Simulation summary

Formula, Space group, System, Method, Volume [Å^3/atom], expt.
WTi5, #155, -, r2SCAN meta-GGA, 16.9, -
CaMg2CdO4, #65, -, r²SCAN+D3(BJ)-ATM, 11.6, -
ScSb2S4Br, C2/m, -, r2SCAN meta-GGA, 24.8, -
LiSr2AgO4, #123, -3% strain applied along the [001] axis, DFT (PBEsol), 13.3, -
half-Heusler ZrRhBi, -, under biaxial strain of +1% in the (001) plane, r2SCAN meta-GGA, 22.2, -
Zn3GaO4, #121, -, SG4, 12.2, -
Nb4C2SeSTe2, #8, -, rVV10, 18.7, -
Hf3Te2, #139, -, HSE06+D3(BJ), 22.8, -
barium hexafluoroiridate(IV), #166, -, SevenNet-0 (machine-learned potential), 15.6, "BaIrF6 (R-3): volume 14.38 Å³/atom (293 K, diffraction)"
PdTe2, P-3m1, -1.5% uniaxial strain along [0001], r2SCAN meta-GGA, 24.9, "unstrained PdTe2 (P-3m1): volume 23.90 Å³/atom (113 K, diffraction)"
NiCuTe, #216, -, DFT-LDA, 16.0, -
Ta2TiN3, #38, -, SevenNet-0 (machine-learned potential), 10.7, -
GaAl3N4, #12, -, DFT (PBEsol), 8.6, -
LaIrAs, #109, under biaxial strain of -2% in the (100) plane, HSE06 hybrid DFT, 21.6, -
Pt3SiGe4, #160, -, PET-OMAD-S (machine-learned potential), 19.2, -
Na2TlPSe4, #121, pressure: 2 GPa, DFT (PBEsol), 25.3, -
Ga4AlN4As, #160, -, DFT (PBEsol), 12.9, -
gallium vanadate, #63, -, r2SCAN meta-GGA, 11.5, -
ZrVAl2, P4/mmm, -, MACE-MPA-0 (machine-learned potential), 16.7, -
LiScPtSi, #216, -, SevenNet-l3i5 (machine-learned potential), 15.1, -
Li3TaSe4, #215, -, r2SCAN meta-GGA, 30.6, -
NbPt2Ni, #119, -, DFT-LDA, 14.2, -
zinc molybdate, #88, pressure: 4 GPa, B1WC, 10.4, ZnMoO4 (P-1) at ambient pressure: volume 14.27 Å³/atom (diffraction)
BeH2, I-42d, -3.6% uniaxial strain along [100], DFT (PBEsol), 7.3, unstrained BeH2 (Ibam): volume 8.09 Å³/atom (diffraction)